Computed values

Within PBEsol, NbMoN₂Br₂ (P-6m2, No. 187) is found to have a cell parameter a of 3.131 angstrom, a unit-cell edge length c of 10.87 angstrom, a mass per unit volume of 6.776 g cm⁻³ and a mean nearest-neighbour (NN) spacing of 2.359 angstrom.
In experiments on WN (P-6m2), a = 2.89, c = 2.83 Å (diffraction) and the density is 15940 kg/m³ (hexagonal). Within PBE, delta-WN (P-6m2) is found to have a cell parameter a of 2.867 angstrom, a unit-cell edge length c of 2.914 angstrom, a mass per unit volume of 15.83 g cm⁻³, a mean nearest-neighbour (NN) spacing of 2.205 angstrom, a minimum first-shell coordination distance d_min of N of 2.205 angstrom and a maximum distance from N to its first-shell neighbors of 2.205 angstrom.
PrGdS3 (Cmcm) was studied in PBE+U, where its cell parameter a equals 3.952 angstrom, its cell length b equals 12.94 angstrom and its unit-cell edge length c equals 9.687 angstrom.
ordered Sc₀.₂₅In₀.₂₅Al₀.₅N (P3m1, No. 156) was studied in PBEsol, where its cell parameter a equals 3.308 angstrom, its unit-cell edge length c equals 10.63 angstrom, its mass per unit volume equals 4.446 g cm⁻³, its mean nearest-neighbour (NN) spacing equals 1.965 angstrom, its minimum first-shell coordination distance d_min of In equals 2.094 angstrom and its maximum distance from In to its first-shell neighbors equals 2.202 angstrom.
Within PBE, AuAlO₂ (R-3m, No. 166) (at 6 GPa) is found to have a cell parameter a of 2.839 angstrom, a unit-cell edge length c of 18.66 angstrom, a mass per unit volume of 9.788 g cm⁻³, a mean nearest-neighbour (NN) spacing of 2.103 angstrom, a minimum first-shell coordination distance d_min of O of 1.905 angstrom and a maximum distance from O to its first-shell neighbors of 1.905 angstrom.
Within PBEsol, ordered Ge₁.₅Si₁.₅N₄ (Pm, No. 6) (-1% uniaxial strain parallel to [001]) is found to have a cell parameter a of 7.827 angstrom, a cell length b of 2.999 angstrom, a unit-cell edge length c of 7.769 angstrom, a mass per unit volume of 4.331 g cm⁻³, a mean nearest-neighbour (NN) spacing of 1.767 angstrom and a minimum first-shell coordination distance d_min of N of 1.733 angstrom.
As measured, La2Co3 (Cmce) has a = 4.853, b = 10.35, c = 7.801 Å (diffraction, on the paper's own axes). La₂Co₃ (Cmce, No. 64) (ε_biax = -1% in the (001) plane) was studied in PBE, where its cell parameter a equals 4.721 angstrom, its cell length b equals 10.21 angstrom, its unit-cell edge length c equals 7.934 angstrom, its mass per unit volume equals 7.896 g cm⁻³, its mean nearest-neighbour (NN) spacing equals 2.602 angstrom and its minimum first-shell coordination distance d_min of Co equals 2.361 angstrom.
Within PBE, GaScO₃ (R3c, No. 161) (+0.8% uniaxial strain parallel to [11-20]) is found to have a cell parameter a of 5.226 angstrom, a unit-cell edge length c of 13.94 angstrom, a mass per unit volume of 4.889 g cm⁻³, a mean nearest-neighbour (NN) spacing of 1.980 angstrom, a minimum first-shell coordination distance d_min of O of 1.953 angstrom and a maximum distance from O to its first-shell neighbors of 2.191 angstrom.
MnFePtNi (Pmmm, No. 47) (ε_biax = +1.2% in the (001) plane) was studied in LDA, where its cell parameter a equals 3.628 angstrom, its cell length b equals 3.638 angstrom, its unit-cell edge length c equals 3.610 angstrom, its mass per unit volume equals 12.71 g cm⁻³, its mean nearest-neighbour (NN) spacing equals 2.559 angstrom and its minimum first-shell coordination distance d_min of Pt equals 2.559 angstrom.
ordered Sn₀.₂₅Ge₀.₅Si₀.₂₅O₂ (P2/m, No. 10) was studied in PBEsol, where its cell parameter a equals 4.424 angstrom, its cell length b equals 2.924 angstrom, its unit-cell edge length c equals 8.988 angstrom, its mass per unit volume equals 6.000 g cm⁻³, its mean nearest-neighbour (NN) spacing equals 1.867 angstrom and its β (conventional cell) equals 90.20 °.
Within PBE, HfSi₂O₆ (C222, No. 21) (at 4 GPa) is found to have a cell parameter a of 5.176 angstrom, a cell length b of 9.758 angstrom, a unit-cell edge length c of 5.994 angstrom, a mass per unit volume of 3.627 g cm⁻³, a mean nearest-neighbour (NN) spacing of 1.659 angstrom and a mean Hf-site bond distance (CN = 4) of 1.939 angstrom.
Measurements on unstrained MgS (cubic, Fm-3m) find a density of 2.68 g/cm³ (theoretical density). MgS (P63mc) (-1.2% biaxial strain in the (0001) plane) was studied in LDA, where its cell parameter a equals 3.925 angstrom, its unit-cell edge length c equals 12.99 angstrom, its mass per unit volume equals 2.160 g cm⁻³, its mean nearest-neighbour (NN) spacing equals 2.412 angstrom, its minimum first-shell coordination distance d_min of Mg equals 2.410 angstrom and its maximum distance from Mg to its first-shell neighbors equals 2.426 angstrom.